DFT-LDA gives ZrTiSi2 (Cmmm) a density of states within about 0.2 eV of the Fermi level of 0.561 states/eV per atom.
GGA-PBEsol predicts that ruthenium nickel silicide (RuNi₂Si₆) (No. 164) ((0001)-plane biaxial strain: +2.4%, cell clamped out of plane) has a density of states within about 0.2 eV of the Fermi level of 0.280 states/eV per atom and a mean in-plane stress, positive in tension of 7.911 GPa.
GGA-PBE gives Mg₃SnSi₂N₆ (No. 157) (biaxially strained by -1% in the (11-20) plane) a volume of 11.8 Å³ per atom.
r²SCAN gives lanthanum yttrium oxide (La₄Y₂O₉) (No. 12) (biaxially strained by -0.75% in the (001) plane) a lattice constant a of 13.63 Å, a lattice constant b of 3.819 Å, a lattice constant c of 8.989 Å, a density of 6.381 g/cm³, a mean distance to the nearest neighbour of 2.327 Å and a shortest distance from La to its first shell of neighbours of 2.334 Å.
GGA-PBEsol gives HfSiO₄ (No. 3) (+1.5% [001]/[010] shear strain) a mean electron effective mass of 0.59 electron masses.
PET-MAD-S 1.6 (machine-learned potential) predicts that HfSiC₂ (No. 8) (remark: without LO-TO splitting) has a highest zone-center phonon frequency of 891 cm⁻¹.
Measurements on WSe2 (P63/mmc) find a band gap of 1.2 eV (n-type). PBE0@PBE predicts that 2H-WSe₂ (No. 194) (biaxially strained by -2.4% in the (0001) plane) has a calculated band gap of 1.97 eV.
GGA-PBEsol predicts that a sheet of GeSb2STe3 (+1.6% uniaxial strain along a shortest lattice vector) (remark: doubtful) has an ionization potential of 4.48 eV.
GGA-PBEsol predicts that aluminum indium nitride (AlInN₂) (No. 8) has a volume of 10.5 Å³ per atom.
r²SCAN gives barium indium niobium oxide (Ba₂InNbO₆) (No. 123) (biaxially strained by +3% in the (001) plane) (remark: doubtful) a mean electron effective mass of 0.50 electron masses.
GGA-PBE gives lithium manganese fluoride (Li₂MnF₆) (No. 163) (+4.5% strain applied along the [0001] axis) a mean transverse strain of -0.650 %.
RPBE predicts that tantalum niobium carbide (TaNbC₂) (No. 187) (keeping the TaNbN₂ lattice) has a density of states within about 0.2 eV of the Fermi level of 0.718 states/eV per atom and a mean Fermi velocity of 3.966 10⁵ m/s.
GGA-PBEsol predicts that alpha-LiAlO₂ (-1.5% uniaxial deformation along [0001], cell otherwise fixed) has a calculated smallest direct gap of 6.404 eV.
In the lab, unstrained SiC (P3m1) shows a volume of 10.34 Å³/atom (diffraction). GGA-PBE gives 21R-SiC (+1.5% strain applied along the [0001] axis) a volume of 10.6 Å³ per atom.
GFN1-xTB (tight binding) gives SnGeSi₆ (No. 160) (biaxially strained by +1.2% in the (0001) plane) a volume of 23.6 Å³ per atom.
GGA-PBE gives an atomically thin sheet of SnGeS₂ (-0.75% in-plane uniaxial strain perpendicular to the shortest lattice vector) an electron affinity of 3.80 eV.